Computed values

PBE run on Mg1 O3 Zn2 in P3m1, No. 156 finished: cell parameter a = 3.268 angstrom, c-axis length = 7.965 angstrom, density = 4.578 g cm⁻³, mean NN distance = 1.993 angstrom, shortest interatomic contact = 1.986 angstrom
PET-OMat-S (machine-learned potential) run on Cd1 Pt1 Y1 in I4mm, No. 107 (remark: without LO-TO splitting) finished: ω_max(Γ) = 195 cm^-1
SevenNet-0 (machine-learned potential) run on α-PbO2-type GeO2, (0 0 1) surface plane, 7.2 Å thin film finished: surface formation energy = 1.08 J/m2
PET-OMat-S (machine-learned potential) run on Au1 In1 Ni1 Sn1 in P3m1, No. 156 finished: volume = 20.2 Å³ per atom
HSE06@PBE run on Ge3 N8 Si3 in R3, No. 146 finished: calculated largest energy gap near the Fermi level = 4.611 eV, calculated electronic gap between occupied and empty levels = 4.611 eV
PBE run on ZrTiSi4 in F222, (110) surface, 6.4 Å film finished: WF = 3.98 eV
PET-OMAD-S+D3(BJ) (machine-learned potential) run on Hf1 S1 Se1 in C2/m, No. 12, nanosheet, 1-layer slab finished: cleaving energy = 0.67 J/m2
PBEsol run on Cd1 Ni1 Sn2, slab model of the (10-10) surface, around 7 Å in thickness, indices relative to the ordered structure's axes, outermost Sn exchanged for Pb finished: electronic density of states near the Fermi level (within about 0.2 eV) = 0.735 states/eV per atom
vdW-DF-cx run on orthorhombic GeS, nanosheet, number of layers: 3 finished: ionization potential (IP) = 5.02 eV; vs lab value: GeS (orthorhombic layered, Pnma): ionisation energy 5.74 eV (XPS)
r²SCAN+SOC run on Ag2 Bi1 Li4 Pb1 in R3m, No. 160, (11-20) surface plane, 4.7 Å thin film finished: calculated band gap Eg = 0.00 eV
LDA run on Ge2 S5 Sb1 Sc1 in P3m1, No. 156, nanosheet, 1-layer slab (remark: doubtful) finished: electron affinity = 5.75 eV
PBE+D3(BJ) run on S1 Te1 Ti1 in P3m1, No. 156, nanosheet, number of layers: 3 (remark: doubtful) finished: WF = 5.16 eV